Calculated properties

Task: estimate the GFN1-xTB (tight binding) result for CN8Si5 [R-3m, #166].
Answer: V/N 8.5 Å^3/atom

Task: estimate the SevenNet-l3i5+D3(BJ) (machine-learned potential) result for HfZrS4 [P-3m1].
Answer: V/N 21.8 Å^3/atom

Task: estimate the DFT (r2SCAN) result for ordered Ta0.2Nb0.8P [C2/m, #12].
Answer: V/N 16.3 Å^3/atom

Q: What does SevenNet-l3i5 (machine-learned potential) give for Co3GeIrSi3 [R3, #146]?
A: The V/N is 12.0 Å^3/atom.

Task: estimate the DFT-LDA result for diamond cubic silicon.
Answer: V/N 19.6 Å^3/atom
Experiment gives it a volume of 20.02 Å³/atom (298 K, diffraction).

Task: estimate the DFT (PBE) result for Zn2SSe [P3m1].
Answer: V/N 21.9 Å^3/atom

Task: estimate the SevenNet-0 (machine-learned potential) result for LaAs [P63/mmc] (started as wurtzite).
Answer: V/N 36.2 Å^3/atom
In experiments on LaAs (Fm-3m), the volume is 28.72 Å³/atom (diffraction).

Q: What does DFT-LDA give for SeSnTe [P3m1, #156]?
A: The V/N is 26.2 Å^3/atom.

Q: What does r2SCAN+D3(BJ) give for ordered Sn3P0.5As1.5 [R-3m, #166]?
A: The V/N is 29.6 Å^3/atom.

Q: What does PBE+D3(BJ) give for ordered ZrS0.5Se1.5 [P3m1, #156]?
A: The V/N is 23.7 Å^3/atom.

Task: estimate the MACE-MPA-0+D3(BJ) (machine-learned potential) result for Al2GaO6Sc [R3, #146].
Answer: V/N 9.6 Å^3/atom

Task: estimate the DFT (PBEsol) result for AsNb2O10Ta [Pm, #6] (-1% uniaxial strain along [010]).
Answer: V/N 13.2 Å^3/atom

Q: What does DFT (PBEsol) give for Mg2Se3Sn [Immm, #71]?
A: The V/N is 22.6 Å^3/atom.

Q: What does PET-OMat-S (machine-learned potential) give for Hf2Ti5N7 [C2/m] (C2/m order with 43% unlike pairs)?
A: The V/N is 10.3 Å^3/atom.

Q: What does PET-MAD-S 1.6 (machine-learned potential) give for tetragonal germanium dioxide (at 4.5 GPa)?
A: The V/N is 9.1 Å^3/atom.
In the lab, GeO2 (P42/mnm) at ambient pressure shows a volume of 9.22 Å³/atom (diffraction).

Q: What does SevenNet-l3i5 (machine-learned potential) give for KLaNb2O6 [P4/mmm, #123]?
A: The V/N is 13.6 Å^3/atom.

Q: What does MACE-MPA-0+D3(BJ) (machine-learned potential) give for BrMoTe4 [P-1, #2] (remark: doubtful: it relaxed to a cell whose proportions differ from the given one's by over 8%)?
A: The V/N is 28.7 Å^3/atom.

Task: estimate the SCAN result for AgHf2InO6 [P4/mmm, #123].
Answer: V/N 13.0 Å^3/atom

Q: What does DFT (r2SCAN) give for B2 TiAu [Pm-3m]?
A: The V/N is 17.3 Å^3/atom.
In experiments on TiAu (Pm-3m), the volume is 17.23 Å³/atom (diffraction).

Task: estimate the GFN1-xTB (tight binding) result for ordered Ge0.625Si0.375 [R3m, #160] (+1.5% biaxial strain in the (0001) plane).
Answer: V/N 23.9 Å^3/atom

Task: estimate the DFT (PBEsol) result for cuprous chromite [C2/m, #12] (at 5 GPa).
Answer: V/N 10.1 Å^3/atom
Measurements on CuCrO2 (R-3m) at ambient pressure find a volume of 10.91 Å³/atom (diffraction).

Task: estimate the DFT (r2SCAN) result for Ba3BiP [P-6m2, #187].
Answer: V/N 49.7 Å^3/atom

Task: estimate the DFT (r2SCAN) result for MoS4Zr [Cmmm, #65].
Answer: V/N 21.0 Å^3/atom

Q: What does MACE-MPA-0 (machine-learned potential) give for MoRe3 [P-6m2, #187]?
A: The V/N is 15.4 Å^3/atom.